When a $\mathrm{Ga_{Zn}}$ center in CaZnTeO$_{5}$ (C2/c) (1 in 4) is calculated with DFT-HSE06, the calculated largest energy gap near the Fermi level is 3.136 eV and the calculated E$_{LUMO}$ − E$_{HOMO}$ is 0.000 eV.
When a $\mathrm{In_{Ga}}$ center in GaSi$_{3}$C$_{3}$N (Pm) (1 in 4) is calculated with B3PW91, the calculated largest energy gap near the Fermi level is 3.983 eV and the calculated E$_{LUMO}$ − E$_{HOMO}$ is 3.983 eV.
When a neutral $\mathrm{Cd_{Zn}}$ center (site 1 of 2) in MgCdZn$_{2}$Te$_{4}$ (I$\bar{4}$) (40-atom cell) is calculated with GW (G0W0@r2SCAN), the calculated largest energy gap near the Fermi level is 2.476 eV and the calculated E$_{LUMO}$ − E$_{HOMO}$ is 2.476 eV.
When Se substituting for Bi in Bi2Si3O9 (P63/m) (1 in 4) is calculated with r2SCAN+D4, the calculated largest energy gap near the Fermi level is 3.200 eV and the calculated E$_{LUMO}$ − E$_{HOMO}$ is 0.000 eV.
We ran vdW-DF2 on Rb2MnCl5Br (I4mm) and found that its calculated largest energy gap near the Fermi level is 0.801 eV and its calculated E$_{LUMO}$ − E$_{HOMO}$ is 0.801 eV.
When a $\mathrm{N_{S}}$ center (site 8 of 9) in a sheet of W$_{2}$Mo$_{3}$S$_{9}$Se (11.1% N) is calculated with TASK, the calculated largest energy gap near the Fermi level is 0.353 eV and the calculated E$_{LUMO}$ − E$_{HOMO}$ is 0.000 eV.
We ran GW (G0W0@PBEsol) on tetragonal BaTiO$_{3}$ (P4mm) and found that its calculated largest energy gap near the Fermi level is 3.560 eV and its calculated E$_{LUMO}$ − E$_{HOMO}$ is 3.560 eV. When it is measured, the band gap is 3.1 eV (powder, diffuse reflectance).
We ran DFT-HSE06 on a $\mathrm{Ga_{Pt}}$ center in 1T-PtS$_{2}$ (1 in 9) and found that its calculated largest energy gap near the Fermi level is 1.000 eV and its calculated E$_{LUMO}$ − E$_{HOMO}$ is 0.000 eV. As measured, undoped PtS2 (P-3m1) has a band gap of 0.7 eV (powder, quoted from Hulliger).